Simulation summary

We ran DFT (PBE) on Nb3Mo3CuAl [R3] (+2.4% shear strain between [11-20] and [0001]) and found that its mean density of states in a window of roughly ±0.2 eV centred on EF is 1.014 states/eV per atom, its ΔE vs. the undeformed cell is 2.825 meV/atom and its shear stress τ is 2.345 GPa.
When LiSbO3 [R-3] (-1.5% biaxial strain in the (11-20) plane) is calculated with PET-OMAD-S+D3(BJ) (machine-learned potential), the V/N is 11 Å³/atom. Experiment gives unstrained LiSbO3 (Pnna) a volume of 10.78 Å³/atom (diffraction).
When Ge3Si7 [R3m] is calculated with DFT (PBE), the E_form is 0.0 eV/atom.
When CdSnZn2O4 [Imm2] is calculated with mBJ, the hole effective mass mh* harmonically averaged over directions is 0.501 m0.
We ran HSE06@PBE on HfO2 [C2/m] and found that its calculated minimum direct band gap is 7.150 eV. When HfO2 (monoclinic, P21/c) is measured, the smallest direct gap is 5.61 eV (powder, 300 K, diffuse reflectance).
When Zn2SiO4-II is calculated with PBE0@PBE, the calculated minimum direct band gap is 5.312 eV. Measurements on Zn2SiO4 (willemite, R-3) find a band gap of 5.4 eV.
When BeAu2 [I4/mmm] is calculated with optB88-vdW, the V/N is 15 Å³/atom.
When Al2AsSb [P3m1] is calculated with DFT (PBEsol) (remark: doubtful), the lattice parameter c is 20.67 Å.